Compound; Symmetry; System; experiment; Method; Remark; Mean atomic volume [Å³/atom]
MnPd2Au intermetallic; Fm-3m, No. 225; -; -; DFT-PBEsol; -; 15.3
MnPt14Sn intermetallic; P4/mmm, No. 123; -; -; DFT-r2SCAN; -; 15.5
chromium(II) sulfide; P63/mmc, No. 194; -; volume 14.81 Å³/atom (diffraction); DFT (LDA); "not the ground state; doubtful: it relaxed to a cell whose proportions differ from the given one's by over 8%"; 11.9
La2AgSi (lanthanum silver silicide); Fm-3m, No. 225; -; -; DFT-r2SCAN; -; 26.7
YPd2Zn3 intermetallic; P6/mmm, No. 191; -; -; r2SCAN+D3(BJ); -; 16.6
Na2CoSnSe4 (sodium cobalt tin selenide); I-4, No. 82; -; -; MACE-MPA-0 (machine-learned potential); doubtful: it relaxed to a cell whose proportions differ from the given one's by over 8%; 28.6
ScBiO3 (scandium bismuth oxide); Cc, No. 9; +0.75% uniaxial strain parallel to [001]; unstrained ScBiO3 (C2): volume 13.73 Å³/atom (diffraction); DFT-PBEsol; -; 13.6
TaNi6Sb (tantalum nickel antimonide); P4/mmm, No. 123; -; -; TM; -; 12.2
HfZr2CoNi2Al3; Amm2, No. 38; biaxially strained by +2% in the (001) plane; -; DFT-PBEsol; -; 15.7
zinc-blende CdSe; F-43m; -; CdSe (P63mc): volume 28.05 Å³/atom (diffraction); DFT-PBEsol; -; 28.2
lithium phosphate; P-43m, No. 215; -; Li3PO4 (Pnma): volume 9.83 Å³/atom (diffraction); DFT-PBEsol; -; 9.6
YCuAl4Ge2 (yttrium copper aluminum germanide); R-3m, No. 166; -; -; DFT-HSE06; -; 18.8